## As₃Ga₄In₃Sb₄ [R3m]
PBEsol results
calculated band gap Eg: 0.00 eV

## TaNbPt3 [P4mm]
vdW-DF-C09 results
calculated band gap Eg: 0.00 eV

## zircon-type O₄VYb
DD-r2SCANH results
remark: 4f levels left out
calculated band gap Eg: 5.41 eV
observed: optical gap = 3.79 eV (at an unstated temperature, by optical absorption, on a single crystal)

## BaO₃Zr [R3̄]
HSE06 results
calculated band gap Eg: 5.99 eV
observed: BaO3Zr (cubic perovskite, Pm-3m): band gap = 4.76 eV (UV-visible transmittance)